Computed values

Task: estimate the DFT-r2SCAN result for the (01-12) surface of Ti3Mo4 (R-3m).
Answer: E_vac − E_F 3.51 eV

Task: estimate the DFT-r2SCAN result for cubic molybdenum monocarbide (Fm-3m).
Answer: volume 10.4 Å³ per atom

Task: estimate the DFT-HSE06 result for orthorhombic BeIn2O4 (Pnma).
Answer: calculated direct band gap 3.38 eV and calculated E_gap with SO coupling 3.38 eV

Q: What does r2SCAN+rVV10 give for monoclinic Bi12Te17 (C2/m) (spin polarization neglected)?
A: The volume is 42.8 Å³ per atom.

Q: What does DFT-r2SCAN give for wurtzite-stannite CZGeS?
A: The calculated direct band gap is 0.91 eV.
In experiments on Cu2ZnGeS4 (Pmn21), the smallest direct gap is 2.38 eV (300 K, electrolyte electroreflectance).

Q: What does DFT-r2SCAN give for orthorhombic TiTa2Si2B4 (Immm)?
A: The bulk elastic modulus is 252 GPa.

Task: estimate the DFT-r2SCAN result for rhombohedral RbPrO2 (R-3m).
Answer: volume 19.3 Å³ per atom

Task: estimate the DFT-r2SCAN result for orthorhombic Ti2VC3 (Immm).
Answer: D_calc 5.22 g cm⁻³, formation energy ΔE_cp relative to the most competing phases 22 meV/atom, cohesive energy (E_coh) 6.98 eV per atom and Fermi-level density of states 0.34 per eV per atom

Q: What does DFT-r2SCAN give for a neutral vacant oxygen site (Va_O) in tetragonal RhMo2O6 (P42/mnm)?
A: The change in net spin moment caused by a single vacancy is 1.92 μB.

Q: What does r2SCAN+U give for Cu2O3 (R-3c)?
A: The largest atomic magnetic moment is 0.88 μB, the saturation magnetic polarisation J_s is 0.00 T and the energy of the lowest non-ferromagnetic order relative to the ferromagnetic state is -99 meV per magnetic atom.

Task: estimate the r2SCAN+U result for trigonal MnAs2O6 (P-31m).
Answer: net magnetic moment μ 0.00 Bohr magnetons per atom

Task: estimate the DFT-r2SCAN result for the (0001) trigonal Ti2PtB3 surface (P-3m1) (slab: large).
Answer: meta-GGA (r2SCAN) adsorption energy for *H -0.13 eV, ΔE_ads(OH) at the r²SCAN level 0.73 eV and r2SCAN adsorption energy of H relative to that of OH -0.86 eV

Task: estimate the DFT-r2SCAN result for the (11-20) rhombohedral carborundum surface (R3m).
Answer: surface energy 3.03 J m-2
Experiment gives SiC (hexagonal, P63mc) a mean surface energy of 3 J/m².

Q: What does r2SCAN+U give for orthorhombic Ba6Zn2MnHfMo2O18 (Immm)?
A: The calculated bandgap is 1.83 eV.

Task: estimate the r2SCAN+rVV10 result for rhombohedral NaCaSnON (R3m).
Answer: ΔH_f -1.39 eV per atom

Task: estimate the DFT-HSE06 result for Be4Se3S (P3m1).
Answer: net magnetic moment μ 0.00 Bohr magnetons per atom

Q: What does DFT-r2SCAN give for hexagonal RhPd3Si2 (P-62m)?
A: The ΔH_f is -0.70 eV per atom.

Q: What does DFT-r2SCAN give for orthorhombic Sr5In4 (Pnma)?
A: The D_calc is 4.28 g cm⁻³, the formation energy ΔE_cp relative to the most competing phases is 51 meV/atom, the cohesive energy (E_coh) is 2.53 eV per atom and the Fermi-level density of states is 0.59 per eV per atom.

Task: estimate the DFT-r2SCAN result for ThSi2-type YSi2 (I41/amd).
Answer: ΔH_f -0.57 eV per atom

Q: What does DFT-HSE06 give for trigonal CaBePH (P3m1)?
A: The calculated bandgap is 1.81 eV.

Task: estimate the DFT-r2SCAN result for rhombohedral Ti25Pd27Sn26 (R3) (remark: the magnetic order is undecided).
Answer: largest atomic magnetic moment 0.36 μB, saturation magnetic polarisation J_s 0.03 T, absolute DOS spin polarization at E_F 35 % and energy of the lowest non-ferromagnetic order relative to the ferromagnetic state 0.0 meV per magnetic atom

Q: What does DFT-r2SCAN give for Cs3LuAs2 (Ibam)?
A: The bulk elastic modulus is 16 GPa.

Task: estimate the DFT-r2SCAN result for orthorhombic BaAl3 (Cmcm).
Answer: net magnetic moment μ 0.00 Bohr magnetons per atom

Q: What does DFT-r2SCAN give for orthorhombic MoRe2B (Cmcm)?
A: The D_calc is 15.86 g cm⁻³, the formation energy ΔE_cp relative to the most competing phases is -16 meV/atom, the cohesive energy (E_coh) is 7.01 eV per atom and the Fermi-level density of states is 0.43 per eV per atom.